Crystal; Symmetry; Case; expt.; Method; Remark; Result
NbCoPb; F-43m; -; -; DFT (PBEsol); doubtful; E_form 0.00 eV atom⁻¹
TiTaAgAl₃(010) surface; Amm2; film 6.0 angstroms in thickness; -; DFT (PBE); -; near-Fermi-level density of states (DOS, window half-width ≈ 0.2 eV) 0.623 states/eV per atom
zircon-type LuVO4; I41/amd; neutral Lu vacancy, 36-atom cell, from the pure elements; -; r2SCAN+D3(BJ); doubtful: it includes the strain energy of another functional's geometry; energy of formation 16.86 eV
NaYS₂; R3̄m; -; -; PET-OMAD-S (machine-learned potential); -; E_form -1.90 eV atom⁻¹
Cr₆HgGe; Pm3̄; -; -; DFT (PBE); -; calculated band gap 0.00 eV
CuPt-type In₀.₅Ga₀.₅As(112̄0) surface; -; film 6.3 angstroms in thickness; -; HSEsol; -; ionisation energy 5.40 eV
Lu₂Se₃(010) surface; Immm; film 5.5 angstroms in thickness; -; DFT (PBEsol); -; calculated band gap 1.78 eV
LiCuO₂(100) surface; C2/m; film 7.5 angstroms in thickness; -; DFT (PBEsol); doubtful; calculated band gap 0.23 eV
HfSnS₄; P3m1; P incorporated on the S sublattice (PS) (site 3 of 4), 2.78% P-doped; -; PBEsol0; doubtful; calculated largest spacing between adjacent energy levels near the Fermi level 1.419 eV
Mg₄Zn₄TeSe₇; Pm; -; -; DFT (PBE); -; "mass per unit volume 4.141 g/cm³; mean distance to the closest neighbouring atom 2.540 Å; unit-cell edge length a 7.241 Å; b lattice parameter 4.183 Å; lattice parameter c 13.76 Å; conventional unit-cell parameter β 90.04 deg"
TiNiSi₄; P4/mmm; -; -; MACE-MPA-0 (machine-learned potential); -; lowest optical phonon frequency at Γ (imaginary shown as negative) 183.5 cm⁻¹
MoS₂; -; isolated sheet; -; rVV10; -; ionisation energy 6.05 eV
CdMnSSe; R3m; -; -; SevenNet-l3i5 (machine-learned potential); not the ground state; average volume per atom 20.8 Å³ per atom
tetragonal BaTiO₃; P4mm; -; volume 12.86 Å³/atom (diffraction); MACE-MPA-0 (machine-learned potential); -; average volume per atom 13.4 Å³ per atom
ordered Cs₀.₅Rb₀.₅H(112̄0) surface; R3̄m; film 10.7 angstroms in thickness; -; DFT (PBEsol); -; "z_max − z_min of the slab's atomic positions 8.714 Å; minimum interatomic distance 2.836 Å"
Ca₂CuO₂Cl₂(100) surface; I4/mmm; film 3.8 angstroms in thickness; -; DFT (PBEsol); -; "mean distance to the closest neighbouring atom 2.252 Å; z_max − z_min of the slab's atomic positions 3.683 Å; minimum interatomic distance 1.910 Å"